Simulation summary

At the r2SCAN+SOC level, Au2PdZn6(100) surface (C2/m) (16.7 Å film) shows an E_vac − EF of 4.29 eV.
According to DFT (LDA), neutral Ti on the Sn site (TiSn) in NScSnTi (P6_3mc) (32-atom cell) has a N(E) within ~0.4 eV of EF of 0.593 states/eV per atom.
According to hybrid DFT (HSE06), a neutral As vacancy (site 3 of 3) in InAl6P4As3 (R3m) (42-atom cell) (remark: doubtful) has a total spin magnetic moment of the cell of 0.500 μB and a largest atomic spin magnetic moment of 0.035 μB.
At the DFT-PBEsol level, a neutral H interstitial in L12 CrPd3 (Pm-3m) (32-atom cell, Cr-rich) shows a formation energy E_f of -0.04 eV.
At the PET-MAD-S 1.6 (machine-learned potential) level, Fr2ZnCdSb2 (Amm2) shows a mean atomic volume of 40.0 A^3/atom.
At the MACE-MPA-0 (machine-learned potential) level, a neutral Zr monovacancy (VZr) (site 1 of 3) in HfP2Sb2Zr3 (P3m1) (32-atom cell, from the pure elements) shows a formation energy E_f of 3.09 eV.
According to hybrid DFT (HSE06), O6SbScSr2(010) surface (P2_1/c) (8.5 Å film) has an average nearest-neighbour interatomic distance of 2.039 Å, a film thickness (nucleus to nucleus) of 7.686 Å and a smallest interatomic separation of 1.866 Å.
According to DFT (r2SCAN), the (11-20) surface of ScO (R-3m) (13.1 Å film) has an E_vac − EF of 2.67 eV.
According to SCAN+rVV10, F6RuTl (R-3m) has a hole effective mass (harmonic mean over directions) of 2.867 mₑ and a largest atomic spin magnetic moment of 2.146 μB.
According to rev-vdW-DF2, Ba2Se3(110) surface (I4_1md) (8.6 Å film) has an EA of 3.12 eV.
According to DFT (r2SCAN), Si replacing P (SiP) (site 4 of 4) in Al2BInP4 (Pm) (1 in 16) has an energy of substitution of 1.22 eV.
According to DFT (r2SCAN), H4Li3NaSe4 (P2) has an average ε∞ of 3.138 and a static refractive index n(0) averaged over directions of 1.771.
At the hybrid DFT (HSE06) level, a neutral H interstitial in CaMnOS (Cmc21) (32-atom cell, from the pure elements) (remark: not the ground state) shows a formation energy E_f of 1.03 eV.
At the hybrid DFT (HSE06) level, L21 AlCo2Nb(110) surface (8.3 Å film) shows a magnetic moment of 0.50 μB/atom.
At the DFT-PBEsol level, MgSSe3Te2Zn5 (Pm) shows a mean atomic volume of 24.3 A^3/atom.
According to DFT (LDA), HfMn4P2(001) surface (P4_2/mnm) (9.0 Å film) has a N(E) within ~0.2 eV of EF of 0.832 states/eV per atom.
At the hybrid DFT (HSE06) level, Ti2W(110) surface (I4/mmm) (13.5 Å film) shows a theoretical band gap of 0.00 eV.
At the hybrid DFT (HSE06) level, the (010) surface of Fe2PtNi4 (Cm) (3.9 Å film) shows a theoretical band gap of 0.00 eV.
According to SOGGA, SnSr2(001) surface (Pnma) (5.0 Å film) (remark: doubtful: it includes the strain energy of another functional's geometry) has an E_surf of 0.50 J m-2.
At the DFT (r2SCAN) level, MgInBr3 (Pnma) shows a lattice constant a of 9.605 Å, a cell parameter along the b axis of 3.949 Å and a c of 15.47 Å. Experiment gives MgInBr3 (Pnma) a = 9.44, b = 3.954, c = 15.374 Å (diffraction, on the paper's own axes).
At the DFT (LDA) level, Co replacing Ru (CoRu) in BCaRu2Zn2 (P4/mmm) (1 in 8) shows a N(E) within ~0.4 eV of EF of 0.626 states/eV per atom.
At the r2SCAN+D3(BJ) level, MgO8Pt3 (R-3m) shows a formation energy per atom of -0.84 eV atom⁻¹.
At the DFT-PBEsol level, Al3Cu3Ni (R3m) shows a formation energy per atom of -0.18 eV atom⁻¹.
According to HSE12, Ag3Al2Au8 (Cmmm) has a theoretical band gap of 0.00 eV.